{"formula": "1T-titanium(IV) selenide", "case": "-1.2% biaxial strain in the (0001) plane", "xc": "DFT-LDA", "calculated E_g [eV]": 0.00, "observed": "unstrained TiSe2 (1T, normal (undistorted) phase, P-3m1): band gap = 0.08 eV (single crystal, ARPES)"}
{"formula": "BiAsS3", "case": "sheet, on the lattice of BiSbS3", "xc": "HSE06@PBE", "calculated E_g [eV]": 1.57}
{"formula": "BaLaGaO4", "sg": "I4mm", "case": "+3% uniaxial strain along [001]", "xc": "GW (G0W0 from PBE)", "calculated E_g [eV]": 4.42}
{"formula": "h-boron nitride", "sg": "P6₃/mmc", "xc": "GW (G0W0 from PBE)", "calculated E_g [eV]": 4.93, "observed": "band gap = 5.97 eV (hexagonal, single crystal)"}
{"formula": "YLiOSe", "sg": "P3m1", "xc": "GW (G0W0 from PBE)", "calculated E_g [eV]": 3.02}
{"formula": "3R-tungsten disulphide", "sg": "R3m", "case": "-2.25% biaxial strain in the (0001) plane", "xc": "GW (G0W0 from PBE)", "calculated E_g [eV]": 1.37, "observed": "unstrained WS2 (3R, R3m): optical gap = 2.07 eV"}
{"formula": "Pt₄ZrCa", "sg": "F4̄3m", "xc": "rSCAN", "calculated E_g [eV]": 0.00}
{"formula": "Zn₄GeSiO₈", "sg": "I4̄", "xc": "HSE06 hybrid DFT", "calculated E_g [eV]": 4.06}
{"formula": "Ti2MoN3", "sg": "P-3m1", "xc": "SCAN", "calculated E_g [eV]": 0.00}
{"formula": "orthorhombic lanthanum dititanate", "sg": "Cmc2₁", "case": "-1.5% biaxial strain in the (010) plane", "xc": "DFT (PBEsol)", "calculated E_g [eV]": 2.77, "observed": "unstrained La2Ti2O7 (monoclinic perovskite, P21): band gap = 3.8 eV"}
{"formula": "Al₂Ti₄CN", "sg": "P3̄m1", "case": "-0.5% uniaxial strain along [1-100]", "xc": "DFT (PBEsol)", "calculated E_g [eV]": 0.00}
{"formula": "TaZrHf₂Se₈", "sg": "P2/m", "case": "+1% uniaxial strain along [010]", "xc": "PBE+D3(BJ)", "calculated E_g [eV]": 0.00}
{"formula": "Th₅Sb₃", "sg": "P6₃/mcm", "xc": "r²SCAN+D3(BJ)-ATM", "calculated E_g [eV]": 0.00}
{"formula": "PbSi4Ge5", "sg": "I-4m2", "xc": "GFN1-xTB (tight binding)", "remark": "doubtful: the gap is so narrow that the bands may be crossed or inverted", "calculated E_g [eV]": 0.11}
{"formula": "AlScLa₂O₆", "sg": "P4/mmm", "xc": "HSE03", "calculated E_g [eV]": 4.12}
{"formula": "Zn₆K₂O₇", "sg": "P4₂/mnm", "case": "+1.5% biaxial strain in the (100) plane", "xc": "TPSS", "calculated E_g [eV]": 0.90}
{"formula": "Ta₂ScYO₈", "sg": "P2", "case": "+1.5% biaxial strain in the (001) plane, other dimensions held", "xc": "DFT (PBEsol)", "calculated E_g [eV]": 4.06}
{"formula": "ZrNbN2", "sg": "P-6m2", "case": "+3% biaxial strain in the (0001) plane", "xc": "DFT-LDA", "calculated E_g [eV]": 0.00}
{"formula": "WMoS₄", "case": "two-dimensional structure", "xc": "DFT (PBE)", "calculated E_g [eV]": 1.81}
{"formula": "HfSiO₄ (hafnium orthosilicate)", "sg": "Cmmm", "case": "-1.5% uniaxial strain along [001]", "xc": "HSE06@PBE", "calculated E_g [eV]": 3.65, "observed": "unstrained HfSiO4 (amorphous): band gap = 6.0 eV"}
{"formula": "TiCoCuNi", "sg": "P4mm", "case": "on the lattice of TiCoCuAl", "xc": "DFT (PBEsol)", "calculated E_g [eV]": 0.00}
{"formula": "GaAlPAs", "sg": "Pmc2₁", "xc": "HSE06@PBE", "calculated E_g [eV]": 1.80}
{"formula": "Sn₄InCuAu₂", "sg": "P2/m", "xc": "r2SCAN meta-GGA", "calculated E_g [eV]": 0.00}
{"formula": "ZnMg₃S₄", "sg": "Pm3̄m", "case": "-1.5% biaxial strain in the (001) plane", "xc": "RPBE", "remark": "doubtful: the gap is so narrow that the bands may be crossed or inverted", "calculated E_g [eV]": 0.14}